First-principles data

r2SCAN+SOC run on triclinic C₂₂H₃₀N₁₂O₈Zn [P1̄] finished: r2SCAN band gap with spin-orbit coupling = 3.60 eV
DFT (r2SCAN) run on ZrTa2Ru [Immm] finished: Bader partial charge averaged over Zr sites = 1.35 e, Bader partial charge averaged over Ta sites = 0.12 e, Bader partial charge averaged over Ru sites = -1.59 e
DFT (r2SCAN) run on tetragonal EuHBr [P4/nmm] finished: conduction-band effective mass = 0.61 m_0
hybrid DFT (HSE06) run on tetragonal In₂PoSe₂ [I4₁md] finished: calculated E_g^dir = 1.81 eV, calculated band gap including spin-orbit coupling = 1.40 eV, calculated lowest direct energy gap with spin–orbit effects = 1.42 eV
DFT (r2SCAN) run on Mg2FeCoGe2 [Ibam] finished: nearest-neighbour bond length d(Co–Ge) = 2.43 angstrom, nearest-neighbour bond length d(Fe–Ge) = 2.45 angstrom, nearest-neighbour bond length d(Mg–Ge) = 2.76 angstrom
DFT (r2SCAN) run on MgCrSe2 [P4/mmm] finished: max. atomic-sphere spin moment m_s = 3.68 Bohr magnetons
DFT (r2SCAN) run on monoclinic Y₄Zn₂In₅ [P2/m] finished: spectral reflectance R(λ) at 450 nm = 52 %, spectral reflectance R(λ) at 550 nm = 53 %, spectral reflectance R(λ) at 633 nm = 52 %, spectral reflectance R(λ) at 650 nm = 52 %
r2SCAN shifted to the HSE06 gap run on monoclinic Ca₂AlNbO₆ [P2₁/c] finished: 589 nm refractive index for polarization 5° off the c-axis = 2.07, n (E ∥ b, λ = 589 nm) = 2.08, refractive index n for 589 nm light polarised nearly normal to the b–c plane = 2.09
DFT (r2SCAN) run on monoclinic Li₆Tl₃In [P2₁/m] finished: interband imaginary permittivity ε″ at 3 eV = 3.6, interband imaginary permittivity ε″ at 5 eV = 2.8
DFT (r2SCAN) run on tetragonal CeCoGe [P4/nmm] finished: V/N = 20 Å³ per atom; vs expt.: volume = 19.90 Å³/atom (diffraction)
DFT (r2SCAN) run on orthorhombic BaPb(SO₄)₂ [Pmc2₁] finished: occupation n_3p per S atom = 1.2, occupied S 3p band center relative to the valence band maximum = -5.83 eV, occupation n_2p per O atom = 4.9, occupied O 2p band center relative to the valence band maximum = -2.62 eV
r2SCAN+U shifted to the HSE06 gap run on CaTi2O4 [Cmcm] finished: refractive index along the a axis at 589 nm = 2.28, n (E ∥ b, λ = 589 nm) = 2.26, refractive index at 589 nm for light polarized along c = 2.24
DFT (r2SCAN) run on rhombohedral YBiO₃ [R3c] finished: bulk modulus = 48 GPa
DFT (r2SCAN) run on trigonal Li₃Ag₄Zn₂ [P3̄m1] finished: D(E_F) = 0.30 per eV per atom
r2SCAN+rVV10 run on monoclinic C₂HAg₂ClN₂S₂ [P2₁/c] finished: B/G = 4.09, speed of sound (longitudinal) = 3.11 km/s, v_t = 1.34 km/s, mean sound velocity v_m = 1.51 km/s, Debye temp. = 177 K, minimum lattice thermal conductivity = 0.50 W/(m·K)
DFT (r2SCAN) run on orthorhombic Ba₂RuO₃ [Immm] finished: modulus of rigidity (G) = 37.5 GPa, Young's modulus = 99.7 GPa, Poisson ratio = 0.33, ρ_calc = 6.67 g/cm3, modulus of hydrostatic compression = 96.2 GPa, universal anisotropy index A^U = 0.14
r2SCAN+U run on monoclinic FeGa₂(PO₄)₃ [C2] finished: nearest-neighbour bond length d(P–O) = 1.53 angstrom, nearest-neighbour bond length d(Ga–O) = 1.82 angstrom, nearest-neighbour bond length d(Fe–O) = 1.86 angstrom
DFT (r2SCAN) run on monoclinic Mn₂Ga₂Sn [C2/m] finished: elastic modulus c44 = 33.1 GPa, elastic modulus c55 = 11.1 GPa, elastic modulus c66 = 40.0 GPa, elastic modulus c15 = 4.5 GPa, elastic modulus c25 = -12.4 GPa, elastic modulus c35 = 0.0 GPa
r2SCAN+rVV10 run on hexagonal CsNb₆I₁₁ [P6₃22] finished: d_NN(Nb–Nb) = 2.77 angstrom, nearest-neighbour bond length d(Nb–I) = 2.88 angstrom, nearest-neighbour bond length d(Cs–I) = 4.06 angstrom
DFT (r2SCAN) run on orthorhombic La₂Pd₃Ge [Fmmm] finished: La-5d N(E_F) per eV per La atom = 0.59, La-4f N(E_F) per eV per La atom = 0.098, Pd-4d N(E_F) per eV per Pd atom = 0.33, Ge-4s N(E_F) per eV per Ge atom = 0.029, Ge-4p N(E_F) per eV per Ge atom = 1.24
DFT (r2SCAN) run on monoclinic CrRu₅ [Cm] finished: modulus of rigidity (G) = 176 GPa, Young's modulus = 437 GPa, Poisson ratio = 0.24, ρ_calc = 11.5 g/cm3, modulus of hydrostatic compression = 281 GPa, universal anisotropy index A^U = 0.02
r2SCAN+rVV10 run on trigonal CsGeAsCl₆ [P312] finished: nearest-neighbour bond length d(As–Cl) = 2.51 angstrom, nearest-neighbour bond length d(Ge–Cl) = 2.66 angstrom, nearest-neighbour bond length d(Cs–Cl) = 3.42 angstrom
DFT (r2SCAN) run on orthorhombic CaAu₃Bi [Cmcm] finished: spectral reflectance R(λ) at 450 nm = 55 %, spectral reflectance R(λ) at 550 nm = 59 %, spectral reflectance R(λ) at 633 nm = 60 %, spectral reflectance R(λ) at 650 nm = 61 %
DFT (r2SCAN) run on tetragonal Sr₂InSi₂ [P4/mbm] finished: interband imaginary permittivity ε″ at 0.5 eV = 29, interband imaginary permittivity ε″ at 0.75 eV = 28, interband imaginary permittivity ε″ at 1 eV = 27, interband imaginary permittivity ε″ at 1.25 eV = 18, interband imaginary permittivity ε″ at 1.5 eV = 18, interband imaginary permittivity ε″ at 2 eV = 19